DFT results

Within MACE-MPA-0 (machine-learned potential), ramsdellite-type titanium dioxide is found to have an atomic volume of 11.9 Å³ per atom. In the lab, it shows a volume of 11.43 Å³/atom (diffraction).

Within DFT-PBEsol, the (001) surface of Ti5VIr6 (space group Immm) (6.1 Å film) is found to have an electronic density of states near the Fermi level (within about 0.2 eV) of 1.142 states/eV per atom.

The (010) facet of orthorhombic TaNbNi (space group Fddd) (6.3 Å thick) was studied in DFT-r2SCAN, where its surface formation energy equals 2.73 J/m^2.

Within DFT (LDA), Nb_Ti in trigonal TiMoSi3C5 (space group P3m1) (1-in-4 replacement) is found to have an electronic density of states near the Fermi level (within about 0.4 eV) of 0.364 states/eV per atom.

triclinic Ta4IrRhNi16 (space group P-1) was studied in MACE-MPA-0 (machine-learned potential), where its modulus of rigidity (Hill average) equals 88.59 GPa, its modulus of elasticity (Hill average) equals 234.2 GPa, its maximum phonon frequency at Γ (simulation cell) equals 235.7 cm^-1, its alloy formation enthalpy from the C2/m parent compounds Ta2RhNi8 and Ta2IrNi8 equals -0.644 meV per atom, its ν (Hill average) equals 0.322 and its v_L (polycrystal) equals 5.318 km/s.

Al_Co⁰ in tetragonal CoAl2 (space group P4/mmm) (24-atom host supercell) was studied in BEEF-vdW, where its electronic density of states near the Fermi level (within about 0.4 eV) equals 0.508 states/eV per atom.

Within r2SCAN+D3(BJ)-ATM, V_Ir⁰ in rhombohedral Na2LiIrCl6 (space group R3) (40-atom host supercell) is found to have a total magnetic moment per cell of 3 Bohr magnetons and a highest spin magnetic moment among all atomic sites of 0.452 Bohr magnetons.

A (010) thin film of Ni5Si (~11 Å thick, outermost Ni replaced by Cu) was studied in DFT-PBEsol, where its electronic density of states near the Fermi level (within about 0.2 eV) equals 0.874 states/eV per atom.

Within optB88-vdW, a neutral Ge vacancy (site 5 of 6) in Ge5Si2 (space group Imm2) (28-atom cell) is found to have a calculated HOMO-LUMO energy gap ΔE_HL of 0.000 eV.

Within r2SCAN+SOC, Pd6Ge2Sb (space group P-62m) is found to have an electronic density of states near the Fermi level (within about 0.2 eV) of 0.148 states/eV per atom.

Within r2SCAN+rVV10+SOC, a sheet of Sb6S4Te5 (space group Cm) (2 layers) (remark: doubtful) is found to have a valence band maximum below the vacuum level of 4.95 eV.

The (0001) facet of rhombohedral Ca4Pd2Au (space group R-3m) (8.1 Å thick) was studied in r2SCAN+SOC, where its electronic density of states near the Fermi level (within about 0.2 eV) equals 0.629 states/eV per atom.

Within DFT-PBEsol, Au_Sn in chalcopyrite zinc tin arsenide (with 10% gold) (remark: doubtful: the moment doesn't fit the electron count, so bands are partly filled on this k-mesh) is found to have a total magnetic moment per cell of 0.698 Bohr magnetons and a highest spin magnetic moment among all atomic sites of 0.079 Bohr magnetons.

Co_Mg⁰ in cubic MgCo6GaC2 (space group Fm-3m) (40-atom host supercell) was studied in v2-sregTM, where its electronic density of states near the Fermi level (within about 0.4 eV) equals 0.655 states/eV per atom, its DOS spin polarization near E_F equals -18.05 % and its highest spin magnetic moment among all atomic sites equals 2.208 Bohr magnetons.

Within MACE-MPA-0 (machine-learned potential), hexagonal Mg3La3Au2In (space group P-62m) is found to have a lowest ω_opt(Γ) (< 0 if imaginary) of 55.71 cm^-1.

The (110) surface of TaNi2Ga (space group Fm-3m) (10.4 Å film) was studied in DFT-PBEsol, where its electronic density of states near the Fermi level (within about 0.2 eV) equals 0.688 states/eV per atom.